We ran HSE06@PBE on a two-dimensional crystal of beta-InSe (thickness of 2 layers) and found that its calculated smallest direct gap is 1.723 eV. Experiment gives bulk InSe (P63/mmc) a band gap of 1.34 eV (12 K, photoluminescence).
We ran HSE06@PBE on a (11-20) slab of B3AlN4 (space group P3m1) (5.4 Å slab) and found that its calculated smallest direct gap is 3.892 eV.
We ran HSE06@PBE on the (100) surface of rutile GeO2 (space group P42/mnm) (6.6 Å film) and found that its calculated smallest direct gap is 4.172 eV. Experimentally, bulk GeO2 (rutile, P42/mnm) has a band gap of 4.68 eV (10 K, optical absorption).
When a (001) slab of ordered Sn0.5Ge0.5O2 (space group P2/c) (5.1 Å slab) is calculated with HSE06 hybrid DFT, the calculated smallest direct gap is 4.362 eV.